crystal	space group	functional	V/N [Å3/atom]	experiment
MnBr2	I-42d	r2SCAN+U+rVV10	30.8	-
Heusler Ni2NbAl	-	r²SCAN	13.2	-
TiC	P63/mmc	r²SCAN	10.3	TiC (Fm-3m): volume = 10.13 Å³/atom (diffraction)
CdInTe2	I-42m	r2SCAN+rVV10	33.4	-
La3Al2Si2	Immm	PBEsol	24.7	-
SrS4O13	C2/c	r2SCAN+rVV10	14.3	-
ZrTiN	Cmmm	r²SCAN	14.2	-
K3RhAs	P4/nmm	r²SCAN	43.7	-
Rb2Li6Pd	Fm-3m	r²SCAN	32.2	-
ClO2F7	C2	r2SCAN+rVV10	13.7	-
Sr3Au4	R-3	PBEsol	25.8	-
KPt3P4	P6/mmm	r²SCAN	23.1	-
NaBa4TlN2	Cm	PBEsol	30.7	-
BaZn2Ge2	I4/mmm	r²SCAN	21.6	-
RuSb2Te	P21/c	r²SCAN	25.5	-
YCBr	C2/m	PBE	24.1	-
TlPbSeF	R3m	rev-vdW-DF2	25.6	-
Ba2HgGe2	Cmmm	r²SCAN	32.5	-
NaLiAu	Imma	r²SCAN	19.4	-
CsCuO2	Immm	r2SCAN+rVV10	21.4	CsCuO2 (Cmcm): volume = 21.59 Å³/atom (diffraction)
Sc2Pt2SnTe	P-4m2	optB86b-vdW	21.6	-
Li6TlTe	R-3m	r²SCAN	19.5	-
Bi2ScO4Cl	P4/mmm	r2SCAN+rVV10	15.5	-
Zr2N	I41/amd	r²SCAN	16.4	-
Heusler Fe2TiSn	Fm-3m	r2SCAN+rVV10	14.2	volume = 13.96 Å³/atom (diffraction)
RbICl2	R-3m	r2SCAN+rVV10	32.0	-
AgAuTe	Cmcm	r2SCAN+D4	26.0	-
TlHS	Pnma	vdW-DF-cx	20.4	-
CaGe4Sb3Te2	R-3m	r²SCAN	26.2	-
Hg2ZrCl5	I4/m	r2SCAN+D4	29.6	-
α-MoO3	-	r2SCAN+rVV10	12.4	volume = 12.69 Å³/atom (diffraction)
La2InBi4	P-4m2	r2SCAN+rVV10	32.7	-